First-principles data

Crystal	Symmetry	Case	Method	Remark	Result	observed
HfF4	P2/c	-	rev-vdW-DF2	doubtful	lowest optical phonon at the zone centre (negative if imaginary) 85.03 cm⁻¹	-
C4 Hf5 Mo1	P-3m1, no. 164	at a pressure of 4 GPa	DFT-PBEsol	-	volume 14.0 Å³ per atom	-
ordered Mo₀.₅W₀.₅Te₂	-	freestanding sheet, isotropic in-plane strain of +0.75%	Stillinger-Weber (force field)	-	lowest optical phonon at the zone centre (negative if imaginary) 87.66 cm⁻¹	-
hexagonal tungsten carbide	-	(0001)-plane biaxial strain: +0.5%	DFT-PBE	-	strain normal to the (0001) plane -0.177 %	-
MoSi2-type OsAl₂	-	(001)-plane biaxial strain: +1.6%	HSE06+D3(BJ)+SOC	-	calculated smallest direct gap 1.823 eV	-
Ag1 Ge2 Mg1 Ni2	Pmn2₁, no. 31	shear strain of +1.12% between the [100] and [010] directions	PET-OMAD-S (machine-learned potential)	-	energy relative to the unstrained cell 0.052 meV/atom; shear stress 0.102 GPa	-
zinc germanium nitride (ZnGeN₂)	R3m, no. 160	(0001)-plane biaxial strain: +1.6%	DFT-PBEsol	without LO-TO splitting	highest zone-center phonon frequency 755 cm⁻¹	unstrained ZnGeN2 (Pna21): highest zone-centre phonon 785.9 cm⁻¹ (single crystal, polarized micro-Raman)
NaKHgTe2	P-4m2	-	AM05	doubtful: it relaxed to a cell whose proportions differ from the given one's by over 8%	volume 35.9 Å³ per atom	-
N4 Nb1 Ti1 V2	P3m1, no. 156	-	DFT-r2SCAN	-	density of states within about 0.2 eV of the Fermi level 0.435 states/eV per atom	-
tellurium (Te)	Pm-3m, no. 221	at a pressure of 4 GPa	DFT-PBEsol	-	lattice constant a 3.083 Å; density 7.228 g/cm³; mean distance to the nearest neighbour 3.083 Å; shortest distance from Te to its first shell of neighbours 3.083 Å; longest distance from Te to its first shell of neighbours 3.083 Å; change in volume -5.669 %	Te (hexagonal (trigonal symmetry), P3121) at ambient pressure: density 6.24 g/cm³ (298 K)
rutile iridium dioxide	-	-	PET-OMAD-S (machine-learned potential)	-	bulk modulus 287 GPa	-
4H-ZnS	P63mc	-0.75% biaxial strain in the (0001) plane	PBE+D3(BJ)	without LO-TO splitting	highest zone-center phonon frequency 350 cm⁻¹	unstrained ZnS (F-43m): highest zone-centre phonon 277.5 cm⁻¹ (16 K, Raman scattering)